Computed values

At the DFT-HSE06 level, YSc<sub>2</sub>In<sub>2</sub>N<sub>5</sub> [Imm2] (+0.8% (001) biaxial strain) shows a calculated energy band gap of 2.37 eV. According to DFT-PBEsol, Cd<sub>2</sub>AsCl [P3m1] (uniaxial strain ε = -2% along [0001]) has a calculated energy band gap of 0.00 eV. At the HSE06@PBE level, β-InI<sub>3</sub> (-1.5% (001) biaxial strain) shows a calculated energy band gap of 3.01 eV. In experiments on InI3 (P21/c), the optical gap is 2.71 eV (from a Tauc plot for indirect transitions, at an unstated temperature, by diffuse reflectance, on a powder). At the B3LYP level, InGaN<sub>2</sub> [R-3m] shows a calculated energy band gap of 1.92 eV. Measurements on In0.5Ga0.5N (alloy, wurtzite, P63mc) find a band gap of 1.75 eV (film, 295 K, optical absorption). According to DFT-PBE, Ca<sub>2</sub>Sc<sub>2</sub>CAs<sub>2</sub> [P-6m2] (uniaxial strain ε = +1.2% along [0001]) has a calculated energy band gap of 0.00 eV. At the DFT-PBEsol level, ScInSnSiO7 [P1] shows a calculated energy band gap of 2.83 eV. According to DFT (LDA), Zr<sub>2</sub>TiNiSi<sub>4</sub> [Pm] (-3% (100) biaxial strain) has a calculated energy band gap of 0.00 eV. At the PBEsol0 level, Cd2AsBr [P3m1] (on the lattice of Cd2AsI) shows a calculated energy band gap of 0.57 eV.